W2Si3C5 (I-4m2) was studied in PET-OMAD-S (machine-learned potential), where its elastic constant C44 equals 23.43 GPa, its Poisson's ratio (Hill average) equals 0.395, its longitudinal speed of sound in a polycrystal equals 6.296 km/s, its transverse speed of sound in a polycrystal equals 2.628 km/s and its elastic Debye temperature equals 394.3 K.

Within revPBE, RbAu3Se2 (P-3m1) (+2.4% biaxial strain in the (0001) plane) is found to have a volume of 34 Å³/atom. In the lab, unstrained RbAu3Se2 (P-3m1) shows a volume of 28.17 Å³/atom (diffraction).

Within r²SCAN, BeCdNCl (P3m1) (at 5 GPa) is found to have a theoretical smallest direct gap of 0.858 eV.

Within DFT-LDA, rutile vanadium(IV) oxide (P42/mnm) (-1.2% uniaxial strain along [001]) is found to have a density of states within about 0.2 eV of the Fermi level of 0.656 states/eV per atom, a spin polarisation near the Fermi level of 51.75 % and a largest spin moment on one atom of 0.698 μB.

Within HSE06@PBE, Mo2S3Se (P3m1) (-0.5% uniaxial strain along [1-100]) is found to have a theoretical band gap of 1.2 eV. Experiment gives Mo2S3Se (alloy, P63/mmc) an optical gap of 1.79 eV (1 layer, photoluminescence).

MoRuN2 (P63/mmc) was studied in PET-OMat-S (machine-learned potential), where its elastic constant C44 equals 77.96 GPa.

cubic plumbous fluoride (+3% biaxial strain in the (111) plane, other dimensions held) was studied in GGA-PBEsol (remark: without LO-TO splitting), where its top optical phonon equals 230 cm-1. When unstrained PbF2 (Fm-3m) is measured, the highest zone-centre phonon is 257 cm⁻¹ (300 K, Raman scattering).

Fe2SnBi3O8 (Ama2) was studied in PBE+U, where its volume equals 17 Å³/atom.

weberite-type Y3TaO7 (C2221) was studied in r²SCAN, where its theoretical band gap equals 4.0 eV.

SiO2 (P6222) (-0.5% uniaxial strain along [0001]) was studied in GGA-PBE, where its mean transverse strain equals 0.197 %.

HfZrS4 (P-3m1) (-0.8% uniaxial strain along [1-100]) was studied in PBE+D3(BJ), where its mean transverse strain equals 0.140 %.

Within GGA-PBEsol, La2TiNiO6 (Fm-3m) is found to have a largest spin moment on one atom of 1.525 μB. When La2TiNiO6 (P21/c) is measured, the ordered moment is 2.05 μB (for Ni, 1.5 K, neutron powder diffraction).